When the point defect In_Sn (site 2 of 6) in monoclinic Sn3GeSi2 (Cm) (1 out of 18) is calculated with hybrid DFT (HSE06), the calculated widest band gap in the vicinity of the Fermi level is 0.550 eV and the calculated HOMO-LUMO gap is 0.000 eV.
When Mg3InAlN4 (Cc) is calculated with hybrid DFT (HSE06), the calculated widest band gap in the vicinity of the Fermi level is 2.315 eV and the calculated HOMO-LUMO gap is 2.315 eV.
We ran hybrid DFT (HSE06) on the point defect H_i× in orthorhombic ordered MoS1.5Te0.5 (Pmm2) (supercell size: 24 atoms) (remark: doubtful) and found that its calculated widest band gap in the vicinity of the Fermi level is 0.392 eV.
We ran MN12-SX on rhombohedral gallium monosulfide (R-3m) and found that its calculated widest band gap in the vicinity of the Fermi level is 2.513 eV and its calculated HOMO-LUMO gap is 2.513 eV. As measured, GaS (3-layer polytype, R-3m) has a band gap of 2.55 eV (film, room-temperature photoluminescence).
When the point defect Ti_La (site 2 of 2) in rhombohedral La2YScO6 (R3) (1 out of 6) is calculated with optPBE-vdW, the calculated widest band gap in the vicinity of the Fermi level is 2.738 eV and the calculated HOMO-LUMO gap is 0.617 eV.
When a neutral Ga interstitial in In5GaP2Sb4 (Pmm2) (24-atom cell) is calculated with hybrid DFT (HSE06), the calculated widest band gap in the vicinity of the Fermi level is 0.242 eV and the calculated HOMO-LUMO gap is 0.000 eV.
When a neutral Li interstitial in CsClF6 (R-3) (24-atom cell) is calculated with hybrid DFT (HSE06), the calculated widest band gap in the vicinity of the Fermi level is 2.767 eV, the calculated HOMO-LUMO gap is 2.767 eV, the net spin magnetisation per cell is 1 μB and the largest local spin magnetic moment μ_spin is 0.490 μB.
When the point defect Pt_Be in orthorhombic beryllium silicon nitride (Pna21) (1 out of 8) is calculated with PBEsol0, the calculated widest band gap in the vicinity of the Fermi level is 2.691 eV, the calculated HOMO-LUMO gap is 2.198 eV, the net spin magnetisation per cell is 2 μB and the largest local spin magnetic moment μ_spin is 0.934 μB.
We ran hybrid DFT (HSE06) on Mg3Y2Si3N8 (Pm) and found that its calculated widest band gap in the vicinity of the Fermi level is 2.347 eV and its calculated HOMO-LUMO gap is 2.347 eV.
We ran HSE06+D3(BJ) on trigonal Zr2Sn3S5Se5 (P3m1) and found that its calculated widest band gap in the vicinity of the Fermi level is 1.164 eV and its calculated HOMO-LUMO gap is 1.164 eV.
When a neutral B vacancy in RbZn2BO3Br2 (R32) (36-atom cell) is calculated with r2SCAN0, the calculated widest band gap in the vicinity of the Fermi level is 4.346 eV, the calculated HOMO-LUMO gap is 4.346 eV, the net spin magnetisation per cell is 3 μB and the largest local spin magnetic moment μ_spin is 0.892 μB. As measured, undoped RbZn2BO3Br2 (R32) has an optical gap of 5.79 eV (UV absorption edge).
We ran WC on a neutral Ga-on-Al antisite in In2GaAl2N5 (I-4m2) (50-atom cell) and found that its calculated widest band gap in the vicinity of the Fermi level is 1.068 eV and its calculated HOMO-LUMO gap is 1.068 eV.
When the point defect Ge_C in trigonal KNiAu3C6N6 (P312) (1 out of 12) is calculated with DD-RSH-CAM, the calculated widest band gap in the vicinity of the Fermi level is 3.955 eV, the calculated HOMO-LUMO gap is 3.955 eV, the net spin magnetisation per cell is 4 μB and the largest local spin magnetic moment μ_spin is 1.869 μB.
When the point defect Sr_i× in orthorhombic distrontium stannate (Pbam) (supercell size: 28 atoms) is calculated with evGW@r2SCAN (remark: doubtful), the calculated widest band gap in the vicinity of the Fermi level is 1.634 eV. Experimentally, undoped Sr2SnO4 (Cmce) has an optical gap of 4.6 eV (roughly, at an unstated temperature, by optical absorption).
We ran hybrid DFT (HSE06) on the point defect v_O× (4-fold site) in monoclinic Ag2In2GeO6 (C2/m) (supercell size: 33 atoms) and found that its calculated widest band gap in the vicinity of the Fermi level is 2.037 eV and its calculated HOMO-LUMO gap is 2.037 eV.
We ran DFT (r2SCAN) on A-type Y2O3 (P-3m1) and found that its calculated widest band gap in the vicinity of the Fermi level is 4.687 eV and its calculated HOMO-LUMO gap is 4.687 eV. As measured, Y2O3 (cubic, Ia-3) has a band gap of 5.6 eV.
We ran r2SCAN+rVV10 on Sb substituting for Bi in Sr4PBiO (I4mm) (1 in 5) and found that its calculated widest band gap in the vicinity of the Fermi level is 1.415 eV and its calculated HOMO-LUMO gap is 1.415 eV.
When Te substituting for In in In2S3 (R-3c) (1 in 16) is calculated with r2SCAN+D3(BJ), the calculated widest band gap in the vicinity of the Fermi level is 1.165 eV and the calculated HOMO-LUMO gap is 0.000 eV. Measurements on undoped In2S3 (β, I41/amd) find a band gap of 2.1 eV (indirect).
When the point defect Te_Se (site 2 of 2) in orthorhombic ordered HgS0.25Se0.75 (Pmn21) (1 out of 12) is calculated with M08-SO (remark: doubtful: the k-mesh, or the interpolation on it, may be too coarse), the calculated widest band gap in the vicinity of the Fermi level is 2.076 eV and the calculated HOMO-LUMO gap is 2.076 eV.
When the point defect Mg_Ca× in trigonal CaMg2AsSb (P3m1) (supercell size: 45 atoms) is calculated with rMS-RPBEl, the calculated widest band gap in the vicinity of the Fermi level is 1.035 eV and the calculated HOMO-LUMO gap is 1.035 eV.
When the point defect v_O× (next to 1 Al and 2 Ga) in triclinic In2GaAlO6 (P1) (supercell size: 30 atoms) is calculated with DFT (LDA), the calculated widest band gap in the vicinity of the Fermi level is 1.790 eV and the calculated HOMO-LUMO gap is 1.790 eV.
When K2HfPoO6 (Fm-3m) is calculated with DD-r2SCANH (remark: doubtful), the calculated widest band gap in the vicinity of the Fermi level is 2.901 eV.
When the point defect S_i× in tetragonal BaCuAsS4 (I-4) (supercell size: 28 atoms) is calculated with hybrid DFT (HSE06), the calculated widest band gap in the vicinity of the Fermi level is 2.226 eV and the calculated HOMO-LUMO gap is 2.226 eV.
We ran hybrid DFT (HSE06) on the point defect Cd_i× in orthorhombic ordered Mg0.5Cd0.5S (Pmc21) (supercell size: 32 atoms) and found that its calculated widest band gap in the vicinity of the Fermi level is 1.655 eV and its calculated HOMO-LUMO gap is 1.655 eV.